Calculated properties

Task: estimate the vdW-DF-cx result for delafossite AgGaO2 (R-3m).
Answer: effective isotropic shear modulus μ 46.2 GPa, polycrystalline elastic modulus E 126 GPa, ν_iso 0.363, elastic modulus C11 243 GPa, elastic modulus C12 87.8 GPa and elastic modulus C13 80.0 GPa

Q: What does r2SCAN give for perovskite KZnF3 (on the r2SCAN+rVV10 structure) (remark: of the electrons alone, at long wavelengths)?
A: The refractive index (RI) is 1.51 and the optical birefringence is 0.000.
When it is measured, the refractive index is 1.53 (at 589 nm).

Task: estimate the revTPSS result for L12 Zr3Al.
Answer: effective isotropic shear modulus μ 59.9 GPa, polycrystalline elastic modulus E 151 GPa, ν_iso 0.263, elastic modulus C11 156 GPa, elastic modulus C12 81.6 GPa and elastic modulus C13 81.6 GPa
Measurements on it find a Young's modulus of 135 GPa (L1_2).

Task: estimate the HSEsol result for ZnO.
Answer: unit-cell parameter a 3.215 angstrom and unit-cell edge length c 5.167 angstrom
Experiment gives ZnO (P63mc) a = 3.25, c = 5.2 Å.

Task: estimate the B3LYP result for L12 PdAu3 (Pm-3m).
Answer: enthalpy of formation -0.10 eV/atom
When PdAu3 (alloy, Fm-3m) is measured, the formation enthalpy is -32 kJ/mol (298 K, direct reaction calorimetry).

Task: estimate the HSE06+D3 result for AlAs.
Answer: low-frequency dielectric constant 9.9
In experiments on it, the static permittivity is 10.06 (zincblende).

Task: estimate the BLYP result for inyoite (CaB3O3(OH)5·4H2O).
Answer: elastic modulus C33 43.6 GPa, elastic modulus C44 13.6 GPa and elastic modulus C66 13.8 GPa

Task: estimate the r2SCAN+rVV10 result for SrIn2O4 (Pnma).
Answer: enthalpy of formation -2.31 eV/atom